DFT results

Measurements on LiAlO2 (P41212) find a formation enthalpy of -1190 kJ/mol, or -3.08 eV/atom (298 K, Kubaschewski's thermochemical tables). With r²SCAN, we obtain for delta-LiAlO₂ a formation energy of -2.94 eV/atom.